First-principles data

Calculations on WRu$_2$Ni in P4/mmm, #123 with DFT-HSE06 yield a DOS within ~0.4 eV of E$_F$ of 0.396 states/eV per atom.
With r2SCAN+rVV10, we obtain for an Ag-on-Se substitution (Ag$_\text{Se}$) (site 1 of 2) in epsilon-indium monoselenide in P$\bar{6}$m2, #187 (1 of 16 replaced) a cell parameter a of 4.015 angstrom, a cell length c of 16.48 angstrom, an average distance from the impurity site to the 3 nearest atoms of 2.797 angstrom and an atomic volume change ΔΩ/Ω$_0$ of -2.336 %.
With DFT (LDA), we obtain for a Se-on-P substitution (Se$_\text{P}$) (site 2 of 2) in Al$_2$NP in P3m1, #156 (1 of 8 replaced) (remark: doubtful) a cell spin magnetic moment of 0.000 Bohr magnetons and a maximum local spin moment of 0.000 Bohr magnetons.
With DFT-HSE06, we obtain for the (11$\bar{2}$0) NiCuAl$_3$ surface in R3m, #160 (6.9 Å thick) an E$_{vac}$ − E$_F$ of 4.26 eV.
Calculations on the (11$\bar{2}$0) PbSnPo$_2$ surface in R$\bar{3}$m, #166 (9.2 Å thick) with optB88-vdW yield a VBM depth below vacuum of 4.43 eV.
With DFT-r2SCAN, we obtain for a neutral Se vacancy (site 1 of 2) in Hg7Se2Te5 in Cm (42-atom cell) a mean radial displacement of the defect's first coordination shell (positive outward) of 0.027 angstrom and a maximum host-atom displacement of 2.114 angstrom.
Calculations on the (010) Pd$_2$AsTe surface in P2$_1$/c, #14 (9.7 Å thick) with DFT-PBEsol yield an E$_{vac}$ − E$_F$ of 4.88 eV.
Calculations on a Pb-on-Sn substitution (Pb$_\text{Sn}$) in a sheet of Sn$_2$HfF$_8$ (1 of 8 replaced) with BLYP (remark: doubtful) yield an E$_{vac}$ − E$_{CBM}$ of 1.43 eV.
Calculations on the (100) La$_2$Cu$_2$Ga surface in Immm, #71 (4.3 Å thick) with DFT-HSE06 yield a DOS within ~0.2 eV of E$_F$ of 0.756 states/eV per atom.
With DFT-HSE06, we obtain for the (10$\bar{1}$1) AgCu$_2$Sn$_4$ surface in R$\bar{3}$m, #166 (3.7 Å thick) an E$_{vac}$ − E$_F$ of 4.27 eV.
Calculations on SrCuP in P-6m2 with PET-OMat-S (machine-learned potential) yield a min. optical phonon freq. at Γ (imag. as negative) of 129.3 cm^-1.
With DFT-HSE06, we obtain for a neutral O vacancy (site 1 of 4) in Ag3MnP2O8 in P-1 (42-atom cell) a calculated maximum bandgap in the neighbourhood of the Fermi energy of 1.967 eV, a calculated E$_{gap}$ (HOMO-LUMO) of 1.967 eV, a cell spin magnetic moment of 12 Bohr magnetons and a maximum local spin moment of 4.258 Bohr magnetons.
With r2SCAN+D3(BJ), we obtain for an ultrathin sheet of sodium zirconium chloride in R$\bar{3}$, #148 (layer count 1) a mean nearest-neighbor separation of 2.549 angstrom, a vertical height h between the lowest and highest atoms of 2.839 angstrom and a cell parameter a of 6.808 angstrom.
Calculations on praseodymium chromate(V) in I4$_1$/amd, #141 with DFT-PBEsol yield a cell parameter a of 7.219 angstrom, a cell length c of 6.309 angstrom, a theoretical density of 5.190 g/cm^3, a mean nearest-neighbor separation of 1.812 angstrom and a shortest interatomic distance of 1.703 angstrom. In the lab, it shows a = 7.344, c = 6.428 Å (diffraction).
Calculations on ordered CdS$_{0.25}$Te$_{0.75}$ in Pmn2$_1$, #31 with DFT-r2SCAN yield a cell parameter a of 9.025 angstrom, a unit-cell edge length b of 7.806 angstrom and a cell length c of 7.387 angstrom.
With r2SCAN-L, we obtain for ZrTeHI in R3m an electron band mass of 0.71 m_0.
Calculations on the (11-20) surface of CrIr2Pd in R-3m (13.4 Å film) with DFT-HSE06 (remark: doubtful: it includes the strain energy of another functional's geometry) yield a surface energy of 2.52 J/m^2.
With DFT-HSE06, we obtain for a Rh-on-Co substitution (Rh$_\text{Co}$) in cobalt distannide in I4/mcm, #140 (1 of 8 replaced) a DOS within ~0.4 eV of E$_F$ of 0.315 states/eV per atom.
Calculations on NbRhNi in Amm2, #38 with DFT-HSE06 yield a calculated energy band gap of 0.00 eV.
Calculations on As substituting for O (next to 4 Sc) in ScO2 in C2/m (1 in 16) with DFT (LDA) (remark: doubtful: it includes the strain energy of another functional's geometry) yield an energy of substitution of 6.27 eV.
With DFT-r2SCAN, we obtain for a neutral O interstitial in Fr3As in P63/mmc (24-atom cell) a DOS within ~0.4 eV of E$_F$ of 1.091 states/eV per atom.
With rev-vdW-DF2, we obtain for the (010) TaPd$_2$ surface in Immm, #71 (5.8 Å thick) (remark: doubtful: it includes the strain energy of another functional's geometry) a surface energy of 2.79 J/m^2.
With DFT-HSE06, we obtain for the (110) surface of MoNiCu2 in P4mm (5.5 Å film) a calculated energy band gap of 0.00 eV.
Calculations on FeSeS in P2$_1$/c, #14 with DFT-HSE06 yield a calculated energy band gap of 2.24 eV.